scandium indium gallium oxide (ScIn$_2$GaO$_6$) (R3) by DFT-PBE → lowest Γ-point phonon frequency excluding acoustic modes (imaginary reported as negative) 129.7 1/cm
tungsten zirconium selenide (W$_3$ZrSe$_8$) (Pmm2), +0.5% axial strain in the [001] direction by PBE+D3(BJ) → first-shell Se bond distance (max.) 2.684 Å, average lateral strain -0.086 %
Sc2InAl2N5 (C2/m) by DFT-PBE → enthalpy of formation -1.09 eV atom⁻¹
zirconium titanate (Cmmm), +3% axial strain in the [001] direction by rigid-ion Morse (force field) → E(ε) − E(0) 10.50 meV per atom, stress along the uniaxial loading direction (positive for tension) 9.596 GPa
hafnium titanium nitride (HfTiN$_2$) (P4/mmm), -1.5% isotropic strain within the (001) plane by DFT-PBE → density of states within about 0.2 eV of the Fermi energy 0.391 states/eV per atom, ⟨v$_F$⟩ 7.479 10⁵ m/s
B1 muriate of potash by HSE06@PBE → calculated energy gap 6.48 eV [experimental value: band gap 8.7 eV]
orthorhombic cobalt monophosphide by DFT-PBEsol → enthalpy of formation -0.72 eV atom⁻¹ [experimental value: formation enthalpy -125.6 kJ/mol (298 K, relative to white phosphorus)]
potassium bismuth tin oxide (KBiSn$_2$O$_6$) (Amm2) by DFT-PBE → electron effective mass 0.31 mₑ
lithium bismuth sulfide (Li$_3$BiS$_3$) (R3c), under 5 GPa pressure by DFT-PBEsol → calculated energy gap 2.10 eV
ThCr2Si2-type Co$_2$LaSi$_2$ by WC → density of states within about 0.2 eV of the Fermi energy 0.787 states/eV per atom
In2NP (P-4m2) by DFT-r2SCAN → average volume per atom 20.2 Å³/atom
HfNb3Si4 (Pmmm), at 4 GPa by LDA (VWN) → density of states within about 0.2 eV of the Fermi energy 0.481 states/eV per atom
iron diantimonide (Pnnm) by DFT-PBEsol → enthalpy of formation -0.11 eV atom⁻¹ [experimental value: formation enthalpy -15.1 kJ/mol (298 K)]
InGa2Al3N6 (Cm), +4.5% shear strain between [010] and [100] by DFT-PBE → calculated energy gap 1.95 eV
tungsten arsenide (WAs) (I4$_1$md), in the unit cell of TaAs by DFT-PBEsol → calculated energy gap 0.00 eV
Cd$_3$Cs$_2$N$_2$S (P6/mmm) by PET-OMat-S (machine-learned potential) → single-crystal elastic constant C11 52.32 GPa, single-crystal elastic constant C12 54.55 GPa, single-crystal elastic constant C13 3.52 GPa, single-crystal elastic constant C33 17.61 GPa, single-crystal elastic constant C44 0.10 GPa
GaAlS3 (Cm) by DFT-PBE → calculated energy gap 1.08 eV
tungsten molybdenum silicide (W$_2$MoSi$_6$) (C222) by DFT-PBE → enthalpy of formation -0.33 eV atom⁻¹
Hg6ZnSeTe6 (R3m), +2% uniaxial strain along [0001] by DFT-PBEsol → average lateral strain -0.590 %
Ni$_2$Pt$_2$SiGe$_3$ (Pm) by SevenNet-0 (machine-learned potential) → bulk modulus K 129 GPa
Si$_5$Ge$_3$ (P-43m), -2.25% axial strain in the [110] direction by SevenNet-0 (machine-learned potential) → average volume per atom 21.3 Å³/atom
gallium aluminum phosphide (GaAl$_2$P$_3$) (Cc), +2.4% isotropic strain within the (010) plane by PET-MAD-S 1.6+D3(BJ) (machine-learned potential) → E(ε) − E(0) 12.64 meV per atom, ⟨σ$_∥$⟩ (tension positive) 4.032 GPa
SnGeSi6 (P-42m), at 1.5 GPa by DFT-PBE (remark: doubtful: the gap is so narrow that the bands may be crossed or inverted) → calculated energy gap 0.11 eV
cobalt germanide (Co$_3$Ge$_2$) (P-6m2), -0.75% axial strain in the [0001] direction by DFT-PBEsol → calculated energy gap 0.00 eV
intermetallic Fe$_2$CoNi (P4/mmm), +2% biaxial strain in (001), no Poisson relaxation by DFT-PBEsol → net magnetization 1.95 μB/atom
paraelectric lithium metaniobate, under 6 GPa pressure by HSE03 → calculated energy gap 3.60 eV [experimental value: LiNbO3 (trigonal, R3c) at ambient pressure: band gap 4.2 eV (single crystal)]
scandium niobium cobalt antimonide (ScNbCo$_2$Sb$_2$) (R3m) by DFT (LDA) → average volume per atom 17.1 Å³/atom
Ge$_2$Si (I-4m2), -2% isotropic strain within the (110) plane by DFT-r2SCAN (remark: without LO-TO splitting) → highest optical phonon frequency at Γ 417 1/cm
BiMnO3 (R3) by DFT-PBE (remark: not the ground state; doubtful: the cells may differ in a second way, such as a distortion that only some of them made, so their differences needn't come from the stated change) → calculated energy gap 0.31 eV [experimental value: BiMnO3 (monoclinic distorted perovskite, C2/c): band gap 0.9 eV (powder, soft X-ray emission and absorption)]
intermetallic IrAg$_2$CuAl$_2$ (P-4m2) by MACE-MPA-0 (machine-learned potential) → average volume per atom 18.2 Å³/atom
TaTiC2 (P4/mmm) by SCAN → calculated energy gap 0.00 eV
stishovite (silicon(IV) oxide) (P4$_2$/mnm) by DFT-PBEsol → single-crystal elastic constant C33 697.2 GPa, single-crystal elastic constant C44 244.0 GPa, Poisson's ratio (Voigt–Reuss–Hill average) 0.210, isotropic aggregate V$_P$ 11.59 km/s, aggregate shear-wave velocity V$_S$ 7.019 km/s, θ$_D$ from elastic constants 1160 K [experimental value: C33 776 GPa (stishovite (rutile structure), 298 K), C44 252 GPa (stishovite (rutile structure), 298 K), Poisson's ratio 0.204 (ultrasonic sound velocities), longitudinal speed of sound 11.9 km/s (stishovite), transverse speed of sound 7.36 km/s (stishovite, 298 K, isotropic average from elastic moduli), Debye temperature 1217 K (stishovite, 298 K, from elastic constants, from room-temperature elastic moduli)]